Simulation summary

r²SCAN gives Co2Fe3Ni2 in R3m (on the lattice of Co2Pd3Ni2) an electronic density of states near the Fermi level (within about 0.2 eV) of 1.063 states/eV per atom, a spin polarization near the Fermi level of -73.70 % and a maximum local spin moment of 3.080 Bohr magnetons.
AM05 predicts that CGeSi2 in No. 26 ((100) biaxial strain, ε = -1%) has an electronic density of states near the Fermi level (within about 0.2 eV) of 0.072 states/eV per atom, an energy difference ΔE with respect to the unstrained lattice of 2.575 meV atom⁻¹ and an avg. in-plane stress (+ = tension) of -2.933 GPa.
r²SCAN gives Mg5Zn in No. 38 an electronic density of states near the Fermi level (within about 0.2 eV) of 0.316 states/eV per atom.
r2SCAN+rVV10 gives In4BaAs2 in R-3m an electronic density of states near the Fermi level (within about 0.2 eV) of 0.445 states/eV per atom.
optB86b-vdW gives Al3La2Pd4Si in No. 115 ((100) biaxial strain, ε = +1.6%) (remark: doubtful) an electronic density of states near the Fermi level (within about 0.2 eV) of 0.633 states/eV per atom.
GGA-PBEsol predicts that GeNbY in No. 139 has an electronic density of states near the Fermi level (within about 0.2 eV) of 1.119 states/eV per atom.
r²SCAN predicts that CuTlO2 in P-4m2 has an electronic density of states near the Fermi level (within about 0.2 eV) of 0.675 states/eV per atom, a Fermi-surface average of vF of 1.300 10⁵ m/s, a second-order elastic constant C11 of 162.8 GPa, a second-order elastic constant C12 of 121.4 GPa, a second-order elastic constant C13 of 93.12 GPa and a second-order elastic constant C33 of 72.85 GPa.
TM predicts that C3Ge5 in No. 115 has an electronic density of states near the Fermi level (within about 0.2 eV) of 0.239 states/eV per atom.
r2SCAN+rVV10 gives C3Mo2NTi2 in No. 166 (lattice fixed to that of Ti2Cr2C3N) an electronic density of states near the Fermi level (within about 0.2 eV) of 0.278 states/eV per atom.
BLYP gives TiW2 in No. 63 an electronic density of states near the Fermi level (within about 0.2 eV) of 0.853 states/eV per atom.
optB88-vdW gives Al3Au2HfPtZr2 in No. 38 ((001) biaxial strain, ε = -1.5%) an electronic density of states near the Fermi level (within about 0.2 eV) of 0.385 states/eV per atom, an energy difference ΔE with respect to the unstrained lattice of 6.326 meV atom⁻¹ and an avg. in-plane stress (+ = tension) of -3.630 GPa.
vdW-DF2 predicts that AlC2RuZr4 in No. 187 (at p = 12 GPa) has an electronic density of states near the Fermi level (within about 0.2 eV) of 0.598 states/eV per atom.
GGA-PBEsol gives Zr8MnNi in C2/m an electronic density of states near the Fermi level (within about 0.2 eV) of 1.219 states/eV per atom.
HSE06 predicts that InPd3 in No. 221 (uniaxially strained by -0.8% along [111]) has an electronic density of states near the Fermi level (within about 0.2 eV) of 0.417 states/eV per atom and a Fermi-surface average of vF of 6.495 10⁵ m/s.
MS-PBEl gives CoFeNi2Pt2 in No. 187 (at p = 6 GPa) an electronic density of states near the Fermi level (within about 0.2 eV) of 0.705 states/eV per atom, a spin polarization near the Fermi level of -59.31 % and a maximum local spin moment of 3.071 Bohr magnetons.
LDA+SOC predicts that Heusler AlCo2Nb in No. 225 (uniaxially strained by -0.5% along [001]) has an electronic density of states near the Fermi level (within about 0.2 eV) of 0.759 states/eV per atom, a maximum local spin moment of 0.824 Bohr magnetons and a maximum absolute local orbital moment of 0.031 Bohr magnetons. In the lab, unstrained AlCo2Nb (Fm-3m) shows an ordered moment of 0.67 μB (for Co).
HSE06 predicts that Ge2Ir2U in No. 139 ((001) biaxial strain, ε = +3%) (remark: not the ground state) has an electronic density of states near the Fermi level (within about 0.2 eV) of 0.378 states/eV per atom, a spin polarization near the Fermi level of 33.82 %, a maximum local spin moment of 2.592 Bohr magnetons, an energy difference ΔE with respect to the unstrained lattice of -10.94 meV atom⁻¹ and an avg. in-plane stress (+ = tension) of 7.050 GPa.
r²SCAN gives CaMgNiGa2 in P4/mmm (at 1.5 GPa) an electronic density of states near the Fermi level (within about 0.2 eV) of 0.444 states/eV per atom.
GGA-PBEsol predicts that Pd6Si in No. 123 has an electronic density of states near the Fermi level (within about 0.2 eV) of 0.609 states/eV per atom, a shear modulus (VRH average) of 62.22 GPa, a Young's modulus (Voigt–Reuss–Hill average) of 168.5 GPa, a second-order elastic constant C11 of 250.4 GPa, a second-order elastic constant C12 of 174.3 GPa and a second-order elastic constant C13 of 154.6 GPa.
r²SCAN predicts that AgCuPt8 in No. 83 has an electronic density of states near the Fermi level (within about 0.2 eV) of 1.143 states/eV per atom.
LDA gives CrSe4Zn2 in No. 111 an electronic density of states near the Fermi level (within about 0.2 eV) of 0.390 states/eV per atom, a spin polarization near the Fermi level of 100 % and a maximum local spin moment of 1.938 Bohr magnetons.
optB88-vdW gives Ti3Mo4 in I4/mmm an electronic density of states near the Fermi level (within about 0.2 eV) of 1.095 states/eV per atom.
GGA-PBEsol gives rock-salt vanadium nitride (at p = 8 GPa) an electronic density of states near the Fermi level (within about 0.2 eV) of 0.765 states/eV per atom and a Fermi-surface average of vF of 4.726 10⁵ m/s.
GGA-PBEsol predicts that GaGe3Ru4 in No. 146 has an electronic density of states near the Fermi level (within about 0.2 eV) of 0.538 states/eV per atom.